{"compound": "Ni2CuGa", "space_group": "P4/mmm, no. 123", "method": "optB88-vdW", "cell volume per atom [Å3/atom]": 11.7}
{"compound": "SrZrO2Se", "space_group": "P4mm, no. 99", "method": "PET-OMAD-S (machine-learned potential)", "cell volume per atom [Å3/atom]": 19.0}
{"compound": "Au2S", "space_group": "Pn-3m", "system": "+1.6% uniaxial strain along [111]", "method": "GLLB-SC", "calculated direct band gap [eV]": 3.339}
{"compound": "CaMgSe2", "space_group": "Cmcm, no. 63", "method": "HSE06", "maximum zone-centre phonon frequency ω_max of the modelled cell [cm⁻¹]": 313.7}
{"compound": "CsCl-type iron monosilicide", "system": "+1% biaxial strain in the (110) plane", "method": "HSE06", "frequency of the lowest Γ-point optical mode (negative values denote imaginary frequencies) [cm⁻¹]": 292.7}
{"compound": "Al4Se3S3", "space_group": "P1, no. 1", "method": "PET-OMAD-S+D3(BJ) (machine-learned potential)", "cell volume per atom [Å3/atom]": 21.7}
{"compound": "YZrNi4Al2", "space_group": "P-6m2", "method": "PET-OMat-S (machine-learned potential)", "remark": "without LO-TO splitting", "highest-frequency Γ mode without LO–TO splitting [cm⁻¹]": 340}
{"compound": "delafossite AgAlO2", "space_group": "R-3m", "experiment": "optical gap 3.6 eV (powder, diffuse reflectance)", "method": "HSE06", "calculated bandgap [eV]": 2.83}
{"compound": "zinc hexafluorostannate", "space_group": "P312, no. 149", "method": "r2SCAN+D3(BJ)", "ε(0)": 6.1}
{"compound": "CsK2TlCl4", "space_group": "P2/m, no. 10", "system": "+2.4% biaxial strain in the (001) plane, other dimensions held", "method": "r²SCAN", "average nearest-neighbor distance [Å]": 3.242, "distance from thallium to the closest atom in its first coordination shell [Å]": 3.330, "longest Tl–X distance (X = first-shell neighbor) [Å]": 3.338}
{"compound": "MgY3N", "space_group": "Pm-3m, no. 221", "system": "-3% biaxial strain in the (001) plane", "method": "PBEsol", "cell volume per atom [Å3/atom]": 21.5}
{"compound": "SnPb4S2Te3", "space_group": "Cm, no. 8", "method": "optB86b-vdW", "cell volume per atom [Å3/atom]": 30.4}
{"compound": "cadmium silicon phosphide", "space_group": "I-42d, no. 122", "system": "+1% uniaxial strain along [100]", "method": "LDA", "E_strain [meV/atom]": 0.491, "applied uniaxial stress (σ > 0 for tension) [GPa]": 0.820}
{"compound": "Pb5S4Se", "space_group": "R-3m, no. 166", "method": "HSE06", "calculated direct band gap [eV]": 0.828}
{"compound": "CuAuSn", "space_group": "I4mm, no. 107", "method": "HSE06", "K0 [GPa]": 94}
{"compound": "BaZn2AgGe", "space_group": "I4mm, no. 107", "method": "MS2", "remark": "doubtful: it includes the strain energy of another functional's geometry", "E_f [eV per atom]": -0.29}